DFT results

crystal  space group  system  expt.  functional  remark  result
BN  P-6m2  +0.5% uniaxial strain along [0001]  -  GFN1-xTB (tight binding)  -  lowest zone-center optical phonon frequency (negative if imaginary) 10.99 cm⁻¹
ordered Mg₀.₂₅Cd₀.₇₅Se  No. 215  -  -  r2SCAN+rVV10  -  cell volume per atom 27.8 A^3/atom
scheelite-type BaMoO₄  No. 88  -0.75% biaxial strain parallel to (001)  unstrained BaMoO4 (I41/a): volume 16.67 Å³/atom (298 K, diffraction)  PET-OMat-S (machine-learned potential)  -  cell volume per atom 17.3 A^3/atom
Lu₂Ru₃Pt  No. 166  -  -  SevenNet-0 (machine-learned potential)  -  bulk modulus B 195 GPa
ordered Hf₀.₅Zr₀.₅Pd  No. 47  -  -  SCAN+rVV10  -  formation enthalpy -0.73 eV per atom
K₂SrI₄  No. 12  -  -  DFT-r2SCAN  doubtful  hole conductivity effective mass (directional harmonic mean) 1.936 m0
Pb₂HgS₃  No. 63  -  -  DFT-r2SCAN  doubtful: the gap is so narrow that the bands may be inverted  m_e* 0.97 m0
ordered AlP₀.₇₅As₀.₂₅  No. 115  under uniaxial strain of +1.6% in the [100] direction  -  DFT-r2SCAN  -  lowest zone-center optical phonon frequency (negative if imaginary) 104.3 cm⁻¹; directionally averaged lattice thermal conductivity κ_L at 300 K 53.62 W/(m K); κ_L perpendicular to c at 300 K 61.83 W/(m K); c-axis κ_lat at 300 K 37.22 W/(m K); isotropic average of the lattice thermal conductivity tensor at 300 K in the absence of isotopic disorder 53.62 W/(m K)
MgCdSeTe  I212121  -  -  DFT-PBEsol  -  m_e* 0.13 m0
K₂CdBrCl₃  No. 8  -  -  DFT-r2SCAN  -  frequency of the highest optical mode at Γ in the computed cell 234.4 cm⁻¹; excess enthalpy over a mechanical mixture of C2/m K₂CdBr₄ and C2/m K₂CdCl₄ 6.044 meV per atom
wurtzite AlSb  -  -  AlSb (zincblende, F-43m): smallest direct gap 2.22 eV (298 K, electroreflectance)  DFT-r2SCAN  -  theoretical lowest direct bandgap 1.402 eV
Mn₄Al₃GaGe₄  No. 107  -  -  DFT-PBEsol  -  lowest zone-center optical phonon frequency (negative if imaginary) 82.61 cm⁻¹
Zn₂SCl₂  No. 164  -  -  rVV10  -  single-crystal elastic constant C33 44.20 GPa; single-crystal elastic constant C44 8.82 GPa
ordered CSi₀.₅Ge₁.₅  No. 44  -  -  DFT-HSE06  -  cell volume per atom 15.3 A^3/atom
Ba2Y2Ag2S2TeSe3  Cm  -  -  DFT-r2SCAN  -  hole conductivity effective mass (directional harmonic mean) 0.445 m0; Voigt–Reuss–Hill shear modulus 28.57 GPa; Young's modulus (Voigt–Reuss–Hill average) 71.86 GPa; frequency of the highest optical mode at Γ in the computed cell 245.8 cm⁻¹; excess enthalpy over a mechanical mixture of Cmcm BaYAgSSe₂ and Cmcm BaYAgSTe₂ 3.210 meV per atom; Poisson's ratio ν_H in the Hill approximation 0.258
CuGaW₂O₆  No. 146  -0.8% biaxial strain parallel to (0001)  -  HISS  -  density of electronic states g(E) within roughly 0.2 eV on either side of the Fermi level 0.344 states/eV per atom; strain energy per atom 1.339 meV per atom; average in-plane normal stress (+ tensile, − compressive) -2.667 GPa
Ba₂TiS₂Se₂  No. 139  -  -  DFT (LDA)  -  density of electronic states g(E) within roughly 0.2 eV on either side of the Fermi level 0.245 states/eV per atom
VMn₃In₂C₂  No. 156  -  -  PET-OMat-S (machine-learned potential)  without LO-TO splitting  ω_max(Γ) 656 cm⁻¹
NaGaIn₂I₆  No. 148  -  -  DFT-PBEsol  -  cell volume per atom 37.5 A^3/atom
KCaBiI6  P312  -  -  r2SCAN+D3(BJ)-ATM  doubtful  hole conductivity effective mass (directional harmonic mean) 2.252 m0
Co₂Pt₈ZnCd  No. 139  under 15 GPa pressure  -  rev-vdW-DF2  -  net magnetic moment μ 0.43 μB per atom
W₂B  No. 140  -  volume 12.26 Å³/atom (diffraction)  DFT-r2SCAN  -  cell volume per atom 12.3 A^3/atom
BaAu2O4  I41/a  +1.2% uniaxial strain along [001]  -  PET-OMAD-S+D3(BJ) (machine-learned potential)  -  strain energy per atom 0.981 meV per atom; uniaxial stress σ (positive in tension) 1.860 GPa
In3AsS3  Cm  +3% uniaxial strain along [001]  -  AM05  doubtful: the gap is so narrow that the bands may be crossed or inverted  theoretical lowest direct bandgap 0.223 eV